Simulation summary

Calculations on the (11-20) surface of CoCuSn2 (P-3m1) (4.0 Å film) with PBEsol yield a net moment of 0.15 μB/atom.
With PBEsol, we obtain for the (010) face of M'-YTaO4 (5.5 Å slab) (remark: doubtful: it includes the strain energy of another functional's geometry) a surface energy of 0.77 J/m2.
With PBEsol, we obtain for a Fe-for-Ge substitution in SnGeSi2O8 (C2, monoclinic) (1/4 substitution) a lattice constant a of 7.019 Å, a lattice constant b of 7.227 Å, a lattice constant c of 7.273 Å, a mean distance from the doped site to its 4 nearest neighbours of 1.765 Å and a change in volume per atom of 0.141 %.
Calculations on a two-dimensional crystal of 2H-WS2 (P63/mmc, hexagonal) (thickness of 2 layers) with r2SCAN+rVV10 yield an electron affinity of 3.97 eV. When WS2 (R3m) is measured, the electron affinity is 3.62 eV (film, 1 layer, inverse photoemission with UPS).
Calculations on an Ag-for-Zn substitution in Cd3ZnS2Se2 (P3m1, trigonal) (1/4 substitution) with LAK yield a computed widest gap near the Fermi level of 1.543 eV and a computed gap between filled and empty levels of 0.000 eV.
With WC, we obtain for a neutral Se-on-Hg antisite in CdHgSSe (Pmm2, orthorhombic) (supercell of 32 atoms) (remark: doubtful) a computed widest gap near the Fermi level of 0.299 eV.
Calculations on TaNb3AsP3 (Cm, monoclinic) with PET-MAD-S 1.6 (machine-learned potential) yield a bulk modulus of 166 GPa.
With rigid-ion Morse (force field), we obtain for ordered Sn0.5Ge0.5O2 (I41md, tetragonal) a volume of 10.7 Å³/atom.
With r2SCAN, we obtain for the (11-20) surface of MgAu2PbSn2 (R3m) (6.9 Å film) a computed band gap of 0.00 eV.
With r2SCAN, we obtain for the (0001) face of hexagonal NbSi2 (8.8 Å slab) a density of states within about 0.2 eV of the Fermi level of 0.721 states/eV per atom.
With PBE+D3(BJ), we obtain for WMoSe2Te2 (Pm, monoclinic) an energy of formation of -0.38 eV/atom.
With LDA, we obtain for WMoS2Se2 (Pm, monoclinic) (remark: doubtful: it includes the strain energy of another functional's geometry) an energy of formation of -0.85 eV/atom.
Calculations on the (001) face of InTaS2Se2 (P21/c, monoclinic) (9.5 Å slab) with r2SCAN yield an ionization energy of 5.00 eV.
Calculations on AlInGa6As8 (I-42m, tetragonal) with PW91 (remark: doubtful: it includes the strain energy of another functional's geometry) yield an energy of mixing from InGa3As4 and AlGa3As4 in the P-4m2 structure of -0.280 meV/atom.
Calculations on a two-dimensional crystal of ordered In0.5Ga0.5Se (P63mc, hexagonal) (1 monolayer) with optB88-vdW (remark: doubtful) yield an electron affinity of 4.61 eV.
With r2SCAN, we obtain for the (11-20) face of ordered GaP0.4As0.6 (R3m, rhombohedral) (6.0 Å slab) a computed band gap of 0.63 eV. In the lab, bulk GaP0.4As0.6 (alloy, F-43m) shows a band gap of 1.91 eV (300 K).
With rSCAN, we obtain for a neutral Ge interstitial in SiGe7 (Pmm2) (32-atom cell, Si-rich) (remark: doubtful: it includes the strain energy of another functional's geometry) a defect formation energy of 4.05 eV.
Calculations on the (11-20) surface of InGaN2 (R-3m) (6.3 Å film) with r2SCAN yield a surface energy of 1.52 J/m2.
With r2SCAN, we obtain for the (0001) face of α-quartz SiO2 (P3121, trigonal) (7.4 Å slab) (remark: doubtful: it includes the strain energy of another functional's geometry) a surface energy of 2.51 J/m2. Experimentally, SiO2 (quartz, P3121) has a mean surface energy of 0.78 J/m² (powder).
Calculations on an Al-for-Co substitution in Co2NiSi6 (P-3m1, trigonal) (25% Al doping) with PBEsol yield a density of states within about 0.4 eV of the Fermi level of 0.248 states/eV per atom.
Calculations on the (10-11) face of t-Te (14.8 Å slab) with PET-MAD-S 1.6 (machine-learned potential) yield a surface energy of 0.49 J/m2.
Calculations on In substituting for Si (next to 2 Si, 3 Ti and 4 Zr) in ZrTiSi2 (Pmc21) (1 in 16) with PBE (remark: doubtful: it includes the strain energy of another functional's geometry) yield a substitution energy of 2.31 eV.
With PET-OMat-S (machine-learned potential), we obtain for ScInAlBP4 (Cm) (remark: doubtful: the cell and its end members may not have kept one structure) an energy of mixing from In2AlBP4 and Sc2AlBP4 in the Cm structure of 5.886 meV/atom.
With PBE, we obtain for a neutral Sb-on-Ga antisite in cubic GaSb (supercell of 32 atoms) a mean outward shift of the defect site's first shell of neighbours of 0.231 Å and a largest shift of a host atom of 0.231 Å.
With PBEsol, we obtain for TaSbNbAsO10 (Amm2, orthorhombic) (remark: doubtful: it includes the strain energy of another functional's geometry) an energy of mixing from Ta2NbAsO10 and Sb2NbAsO10 in the Amm2 structure of -1.712 meV/atom.
Calculations on the (100) face of Cd3SeTe2 (I-4m2, tetragonal) (9.0 Å slab) with AM05 (remark: doubtful: it includes the strain energy of another functional's geometry) yield a surface energy of 0.26 J/m2.
Calculations on a sheet of 3R-TaS2 (R3m) (1 layer) with PBE+D3(BJ) yield a work function of 5.91 eV. As measured, TaS2 (P63/mmc) has a work function of 5.6 eV.
With r2SCAN, we obtain for LiAgS (F-43m) a computed band gap of 0.89 eV.
With PBEsol, we obtain for the (110) face of Fe2CoNiB2 (Fmm2, orthorhombic) (7.1 Å slab) a computed band gap of 0.00 eV.
With SevenNet-0+D3(BJ) (machine-learned potential), we obtain for Bi2O2ClBr (P21/m, monoclinic) an energy of formation of -1.40 eV/atom.
Calculations on a neutral Se vacancy in Sc2MnSe4 (Fd-3m, cubic) (supercell of 28 atoms) with AM05 (remark: doubtful: the moment doesn't fit the electron count, so bands are partly filled on this k-mesh) yield a net spin moment of the cell of 18.14 μB and a largest spin moment on one atom of 4.335 μB.
With PBEsol, we obtain for the (010) face of ordered Hf0.5Zr0.5O2 (Pmmn, orthorhombic) (7.2 Å slab) an electron affinity of 2.46 eV.